Calculated properties

* cubic PtRb2 (Fm-3m), cell parameters taken from K2Pt: PBEsol calculated band gap 1.71 eV
* triclinic Zn3V2O8 (zinc orthovanadate) (P-1), 5 GPa: Hartree-Fock calculated minimum vertical band gap 13.94 eV; vs experiment: Zn3V2O8 (Cmce) at ambient pressure: band gap = 2.96 eV (powder, UV-vis absorption edge with integrating sphere)
* orthorhombic MgK2H3F (Immm), 6 GPa: r2SCAN a 3.761 Å, lattice parameter b 3.926 Å, unit-cell edge length c 12.67 Å, ρ 2.210 g/cm³, average nearest-neighbor distance ⟨dNN⟩ 2.095 Å, shortest center-to-vertex distance in the F coordination polyhedron 1.963 Å
* NaInS2 (R3m): r2SCAN ρ 3.934 g/cm³, average nearest-neighbor distance ⟨dNN⟩ 2.709 Å, a 3.796 Å, unit-cell edge length c 20.49 Å, ⟨dNN⟩ (In site, 6-fold coordination) 2.643 Å
* InGa4Sb5 (R3m), at 3 GPa: HSE12s calculated band gap 0.82 eV
* hexagonal Sc2CsRbSe4 (P-6m2): PBEsol low-frequency dielectric constant 15.3
* orthorhombic ordered Sc0.6Al0.4N (Immm): r2SCAN aggregate shear-wave velocity VS 6.249 km s⁻¹, Debye temperature derived from elastic moduli 947.5 K
* SrGeF6 (Fm-3m), +2.4% biaxial strain in the (111) plane: rev-vdW-DF2 total energy per atom referenced to zero strain 2.068 meV per atom, mean in-plane stress (negative in compression) 0.798 GPa
* BaGeAs2O8 (C2/m), -2% biaxial strain in the (001) plane: r2SCAN (remark: doubtful: two programs disagree under PBEsol) average nearest-neighbor distance ⟨dNN⟩ 1.781 Å
* orthorhombic CuTa4 (Fmmm): r2SCAN ρ 15.55 g/cm³, average nearest-neighbor distance ⟨dNN⟩ 2.717 Å, a 3.437 Å, lattice parameter b 4.391 Å, unit-cell edge length c 22.29 Å, ⟨dNN⟩ (Cu site, 14-fold coordination) 2.907 Å
* AlMo5 (Cmmm): SevenNet-l3i5 (machine-learned potential) incompressibility 241 GPa
* orthorhombic TaVTiC3 (Imm2): SevenNet-l3i5 (machine-learned potential) (remark: without LO-TO splitting) highest phonon wavenumber at q = 0 (without LO–TO splitting) 685 cm⁻¹
* trigonal MgRbSbCl6 (P312): PBEsol cell volume per atom 31.2 Å³/atom
* orthorhombic CuSb2 (Pnnm): AM05 density of states within about 0.4 eV of the Fermi energy 0.465 states/eV per atom
* monoclinic AuAsO2 (P2_1/m): PBEsol (remark: doubtful) average electron effective mass 0.65 m_e
* orthorhombic TaTiGe (Pmmn): PBEsol enthalpy of formation -0.50 eV/atom
* CaPtCuGe2 (I-4m2): PBEsol ρ0λ within the basal plane 11.81 10⁻¹⁶ Ω m², (ρλ)_c 11.15 10⁻¹⁶ Ω m², Poisson's ratio νH in the Hill approximation 0.363, longitudinal sound velocity vl (polycrystalline) 4.087 km s⁻¹, aggregate shear-wave velocity VS 1.893 km s⁻¹, Debye temperature derived from elastic moduli 242.9 K
* θ-Al2Cu (I4/mcm): HSE06 (remark: doubtful: it includes the strain energy of another functional's geometry) enthalpy of formation -0.14 eV/atom; vs experiment: formation enthalpy = -9.75 kcal/mol (298 K)
* tetragonal BiPb2Au2Sb (P-4m2): r2SCAN maximum zone-centre vibrational frequency of the computational cell 108.8 cm⁻¹, formation energy referenced to the F-43m phases of AuPbSb and AuPbBi 0.202 meV per atom
* SrGaScS4 (P4/nbm): PBEsol wavenumber of the lowest-lying optical phonon at the Brillouin zone centre (negative if imaginary) 50.81 cm⁻¹, mean electronic dielectric constant ε∞ 5.729, mean long-wavelength refractive index 2.393, extraordinary minus ordinary refractive index 0.199
* monoclinic Na2GeSeTe (P2_1/m): vdW-DF-cx (remark: doubtful: it includes the strain energy of another functional's geometry) enthalpy of formation -0.70 eV/atom
* AgNO3 (R-3c): HSE06 wavenumber of the lowest-lying optical phonon at the Brillouin zone centre (negative if imaginary) 19.25 cm⁻¹
* PtCuAl2 (I4/mmm): PET-OMat-S (machine-learned potential) (remark: doubtful: it relaxed to a cell whose proportions differ from the given one's by over 8%) enthalpy of formation -0.64 eV/atom
* tetragonal Zn3AuPt2 (P4/mmm): WC density of states within about 0.2 eV of the Fermi energy 0.270 states/eV per atom
* Ba4PI5 (C2/m): r2SCAN0 calculated band gap 3.32 eV
* tetragonal GaTiLu (P4/nmm): LDA density of states within about 0.2 eV of the Fermi energy 1.073 states/eV per atom
* K4Pd2Te3Se (Cm): r2SCAN average distance between Se and its 2 nearest neighbours 2.539 Å, average distance between Te and its 2 nearest neighbours 2.654 Å
* rhombohedral InZnF6 (R-3), +5.4% shear, axes [0001] and [1-100]: PET-MAD-S 1.6 (machine-learned potential) total energy per atom referenced to zero strain 4.474 meV per atom, shear stress component 1.979 GPa
* orthorhombic WLuO4 (Cmmm): r2SCAN enthalpy of formation -2.82 eV/atom
* orthorhombic MgPb2SSe2 (Imm2): r2SCAN cell volume per atom 25.6 Å³/atom
* Cd4Cu4As3P (I4mm): PET-OMAD-S (machine-learned potential) incompressibility 84 GPa
* BaCd3S4 (P4/mmm), at 2 GPa: BEEF-vdW cell volume per atom 24.1 Å³/atom